Computed values

With PET-OMAD-S (machine-learned potential), we obtain for WPb2 [P6222] an average volume per atom of 21.7 A^3/atom.

Calculations on zinc metavanadate [C2] (at 20 GPa) with r²SCAN yield a calculated lowest direct bandgap of 2.377 eV. When ZnV2O6 (C2/m) at ambient pressure is measured, the smallest direct gap is 2.6 eV (powder, diffuse reflectance).